Computed values

beryllium monoxide (BeO) [P6₃/m, No. 176], (0001) surface plane, 5.5 Å thick film by r²SCAN -> electron affinity χ 1.3 eV; vs observed: BeO (P63mc): electron affinity = 1.5 eV
Au₂Zn₂In(100) slab [P4/mbm, No. 127], 3.9 Å thick film by GGA-PBEsol -> density of electronic states g(E) within roughly 0.2 eV on either side of the Fermi level 0.356 states/eV per atom
PuNiC₂(010) slab [Amm2, No. 38], 9.0 Å thick film by HSE -> calculated energy gap 0.0 eV
Nb2Sn [I4/mmm] by HISS -> density of electronic states g(E) within roughly 0.2 eV on either side of the Fermi level 0.310 states/eV per atom, mean carrier speed at the Fermi energy 6.009 10⁵ m/s
Ti₃FeCoZn [I4/mmm, No. 139] by r²SCAN (remark: doubtful) -> density 6.387 g/cm^3, average nearest-neighbor distance 2.598 Å, lattice parameter along the a axis 4.292 Å, c lattice constant 18.27 Å, average distance between Fe and its 8 nearest neighbours 2.594 Å, average distance between Co and its 8 nearest neighbours 2.594 Å
W₂MoCrN₄ [P6̄m2, No. 187] by r²SCAN -> lattice parameter along the a axis 2.802 Å, c lattice constant 11.25 Å, density 12.41 g/cm^3, average nearest-neighbor distance 2.116 Å, smallest interatomic separation 2.054 Å
PdAl₂ [Fm3̄m, No. 225], substitutional Ru impurity at the Al site (Ru_Al), 1 of 32 replaced by GGA-PBEsol (remark: doubtful) -> ΔE_sub 2.3 eV
BaPb₃(0001) slab [R3̄m, No. 166], 5.7 Å thick film by HSE -> calculated energy gap 0.0 eV; vs observed: bulk BaPb3 (R-3m): band gap = 0 eV (a metal, no gap)
LaCN₂F(100) slab [Cmcm, No. 63], 3.8 Å thick film by r2SCAN+SOC (remark: doubtful: it includes the strain energy of another functional's geometry) -> surface energy per unit area 0.5 J m⁻²
HfV₂P(100) slab [Cmcm, No. 63], 5.0 Å thick film by MACE-MPA-0 (machine-learned potential) -> surface energy per unit area 2.4 J m⁻²
WMo₃Se₆Te₂ [Pmm2, No. 25], substitutional Br impurity at the Te site (Br_Te), 1 of 4 replaced by PBEsol+DMFT -> maximum long-time d-shell magnetic moment in the paramagnetic phase 0.198 Bohr magnetons, maximum short-time (τ = 0) d-shell moment 1.788 Bohr magnetons
rhombohedral KNbO3 [R3m], Se substituting for Nb, 1 in 9 by HSE (remark: doubtful: it includes the strain energy of another functional's geometry) -> ΔE_sub 9.4 eV
CaY₃Bi₄(110) slab [P2/c, No. 13], 11.2 Å thick film by HSEsol (remark: doubtful: it includes the strain energy of another functional's geometry) -> surface energy per unit area 0.8 J m⁻²
GeSiO₄(001) slab [P4̄2₁m, No. 113], 11.2 Å thick film by r2SCAN+D3(BJ) (remark: doubtful: it includes the strain energy of another functional's geometry) -> surface energy per unit area 3.0 J m⁻²
MgPbBr₄ [P2/m, No. 10] by rVV10 -> electron effective mass 0.53 m0
stannite Cu₂HgSiTe₄, substitutional Zn impurity at the Si site (Zn_Si), 1 of 4 replaced by r²SCAN -> calculated largest spacing between adjacent energy levels near the Fermi level 0.255 eV, calculated E_gap (HOMO-LUMO) 0.000 eV
Tl2MnCl2Br4 [I4/mmm], (101) surface, 11.4 Å film by HSE -> ionization potential 7.3 eV
MnCo₂CSn [P4/mmm, No. 123], substitutional Ni impurity at the Co site (Ni_Co), 1 of 12 replaced by HSE12 -> density of electronic states g(E) within roughly 0.4 eV on either side of the Fermi level 0.248 states/eV per atom, spin polarisation in the vicinity of the Fermi level 8.21 %, total magnetization of the cell 32.74 Bohr magnetons, maximum local spin moment 3.131 Bohr magnetons
Cd₃S₂Te(112̄0) slab [P3m1, No. 156], 4.3 Å thick film by vdW-DF-cx -> ionization potential 5.8 eV
LuAlH5F [I4mm] by r²SCAN (remark: doubtful) -> hole effective mass mh* harmonically averaged over directions 0.686 m0
Mg₂CdZn₃S₆ [P31m, No. 157] by DFT-LDA (remark: doubtful: it includes the strain energy of another functional's geometry) -> enthalpy of mixing ΔH_mix from the P3m1 end members MgZnS₂ and CdZnS₂ -1.781 meV atom⁻¹
In₄Ga₃P₆As [Cm, No. 8], neutral vacant In site (Va_In) (site 2 of 4), calculated in a cell of 42 atoms by GGA-PBEsol (remark: doubtful) -> total magnetization of the cell 0.944 Bohr magnetons
YScAu2Ga2 [P-3m1], (11-20) surface, 6.6 Å film by optB88-vdW -> density of electronic states g(E) within roughly 0.2 eV on either side of the Fermi level 0.825 states/eV per atom
Ga3Al3PSb5 [Pmm2], Sn substituting for Sb (site 4 of 5), 1 in 10 by r2SCAN+rVV10 (remark: doubtful) -> total magnetization of the cell 0.111 Bohr magnetons, maximum local spin moment 0.018 Bohr magnetons